DFT results

1. trigonal GaAl3B2N6 (P3m1), at a pressure of 10 GPa: GLLB-SC hole mass (harmonic mean over directions) 0.783 m_e
2. ScHf2Ru9 (R-3m): OFR2 (remark: doubtful: it includes the strain energy of another functional's geometry) energy of formation -0.14 eV per atom
3. CaMg3Ti4N8 (P1): DFT (r2SCAN) hole mass (harmonic mean over directions) 2.282 m_e
4. orthorhombic Pt5Cu (Amm2): DFT (r2SCAN) density 19.32 g/cm³, mean distance to the nearest neighbour 2.683 Å, lattice constant a 4.619 Å, lattice constant b 2.731 Å, lattice constant c 14.16 Å, shortest distance from Pt to another atom 2.650 Å
5. orthorhombic MgHg2Zn2Se5 (C222_1): SOGGA energy of formation -0.53 eV per atom
6. tetragonal PbBi2Ta2O9: WC mean electron mass 0.46 electron masses
7. orthorhombic Cs3RbOI2 (Immm), biaxially strained by +2% in the (001) plane: hybrid DFT (HSE06) volume 47.7 Å³ per atom
8. orthorhombic VPd4Au3 (Fmmm), biaxially strained by -1% in the (001) plane: DFT (r2SCAN) (remark: doubtful: the cells may be in different spin or electronic states, so their differences needn't come from the stated change) strain normal to the (001) plane 1.408 %
9. hexagonal Ni2In: OFR2 volume 13.5 Å³ per atom [measured: volume = 12.97 Å³/atom (diffraction)]
10. Ti2Au2AlTl (P-4m2): DFT (r2SCAN) elastic Debye temperature 268.7 K
11. FeNi2Te4 (C2/m), +0.5% biaxial strain in the (100) plane: PBEsol+DMFT largest lasting moment of a d shell in the paramagnet 0.583 μB, largest instantaneous moment of a d shell 1.762 μB, mass enhancement of the quasiparticles 1.445
12. tetragonal Zn2CrSe4 (P-42m): hybrid DFT (HSE06) (remark: doubtful) theoretical band gap 0.65 eV
13. monoclinic YMn3Ga9 (C2/m), with the lattice vectors of YMn3Al9: DFT-PBEsol (remark: doubtful) largest spin moment on one atom 0.997 μB
14. tetragonal Sc6Pd2Ga3Sn (I4mm): MACE-MPA-0 (machine-learned potential) volume 19.4 Å³ per atom
15. monoclinic Ag2AlGaO4 (P2/m): DFT-PBEsol (remark: doubtful) static permittivity 11.1
16. tetragonal Sc3Ga2N5 (I-4m2): MGGAC mean electron mass 0.83 electron masses
17. orthorhombic InAl3AsSb3 (Amm2): TM volume 28.6 Å³ per atom
18. monoclinic CdZrSi2O7 (C2), -4.5% strain applied along the [100] axis: DFT-PBEsol mean electron mass 0.53 electron masses
19. tetragonal Rb2MgMnF6 (P4/mmm), biaxially strained by +1% in the (001) plane: MACE-MPA-0 (machine-learned potential) (remark: not the ground state) volume 15.5 Å³ per atom
20. triclinic Mg2MnN3 (P-1), under uniaxial strain of -3% in the [001] direction, other dimensions fixed: PBEsol+DMFT largest lasting moment of a d shell in the paramagnet 0.769 μB, largest instantaneous moment of a d shell 1.935 μB, mass enhancement of the quasiparticles 2.142
21. hexagonal niobium monosulfide (P6_3/mmc), starting from the wurtzite structure: DFT-PBEsol (remark: doubtful) density of states within about 0.2 eV of the Fermi level 1.071 states/eV per atom
22. trigonal BeZn2Se2Te (P3m1), biaxially strained by +2.25% in the (10-10) plane: DD-r²SCANH theoretical smallest direct gap 1.572 eV
23. Ca2LiIn3Al4 (P-4m2): mBEEF volume 23.2 Å³ per atom
24. tetragonal BaLaC (P4/nmm): DFT-PBEsol energy of formation 0.17 eV per atom